Calculated properties

| crystal | space group | functional | remark | result | lab value |
|---|---|---|---|---|---|
| tetragonal magnesium fluoride | - | DFT-r2SCAN | - | dE_g/dP 66.3 meV/GPa; theoretical slope of E_g versus the natural logarithm of volume -6.94 eV; theoretical direct-gap volume deformation potential a_V -6.94 eV; K 105 GPa | bulk modulus = 100.99 GPa (rutile, single crystal, 298 K, adiabatic, Hill average from single-crystal constants, ultrasonic pulse) |
| ZnNi2O4 | I41/amd | r2SCAN+U | - | dE_g/dP 0.7 meV/GPa; theoretical slope of E_g versus the natural logarithm of volume -0.13 eV; theoretical direct-gap volume deformation potential a_V -0.42 eV; d(log moment)/d(log volume) 1.07; K 182 GPa | - |
| Sr4Ti5Si4O22 | C2/m, monoclinic | DFT-r2SCAN | - | dE_g/dP 2.1 meV/GPa; theoretical slope of E_g versus the natural logarithm of volume -0.30 eV; theoretical direct-gap volume deformation potential a_V -0.30 eV; K 139 GPa | - |
| La(SeO3)F | P2_1/c, monoclinic | DFT-r2SCAN | - | dE_g/dP -10.7 meV/GPa; theoretical slope of E_g versus the natural logarithm of volume 0.51 eV; theoretical direct-gap volume deformation potential a_V -0.83 eV; K 47.8 GPa | - |
| Ra2AcBiO6 | R-3, rhombohedral | DFT-r2SCAN | - | dE_g/dP 45.6 meV/GPa; theoretical slope of E_g versus the natural logarithm of volume -4.89 eV; theoretical direct-gap volume deformation potential a_V -7.23 eV; K 107 GPa | - |
| rhabdophane-type cerium phosphate | - | r2SCAN+U | - | dE_g/dP -3.6 meV/GPa; theoretical slope of E_g versus the natural logarithm of volume 0.36 eV; theoretical direct-gap volume deformation potential a_V 0.36 eV; d(log moment)/d(log volume) 0.01; K 99.7 GPa | CePO4 (P21/c): bulk modulus = 121 GPa (polycrystal) |
| LiBeAs | P4/nmm | DFT-r2SCAN | - | dE_g/dP -8.4 meV/GPa; theoretical slope of E_g versus the natural logarithm of volume 0.47 eV; theoretical direct-gap volume deformation potential a_V -0.04 eV; K 56.1 GPa | - |
| bismuth telluride (Bi2Te3) | P-3m1, trigonal | r2SCAN+rVV10 | - | dE_g/dP -103 meV/GPa; theoretical slope of E_g versus the natural logarithm of volume 2.85 eV; theoretical direct-gap volume deformation potential a_V 2.85 eV; K 27.6 GPa | Bi2Te3 (R-3m): pressure slope of the gap = -20 meV/GPa, bulk modulus = 37.4 GPa (at room temperature) |
| Dy2O2(SO4) | C2/c | DFT-r2SCAN | 4f levels left out | dE_g/dP 19.6 meV/GPa; theoretical slope of E_g versus the natural logarithm of volume -2.69 eV; theoretical direct-gap volume deformation potential a_V -2.22 eV; K 137 GPa | - |
| LaInSe2 | Amm2, orthorhombic | r2SCAN+rVV10 | - | dE_g/dP -9.1 meV/GPa; theoretical slope of E_g versus the natural logarithm of volume 0.58 eV; theoretical direct-gap volume deformation potential a_V 0.16 eV; K 63.2 GPa | - |
| Be2Si2AsP3 | C2 | DFT-r2SCAN | - | dE_g/dP -26.1 meV/GPa; theoretical slope of E_g versus the natural logarithm of volume 2.49 eV; theoretical direct-gap volume deformation potential a_V 2.44 eV; K 95.6 GPa | - |
| Mn2Ga2S5 | P-3m1, trigonal | r2SCAN+rVV10 | - | dE_g/dP 49.0 meV/GPa; theoretical slope of E_g versus the natural logarithm of volume -2.15 eV; theoretical direct-gap volume deformation potential a_V -2.33 eV; d(log moment)/d(log volume) 0.11; K 44.0 GPa | - |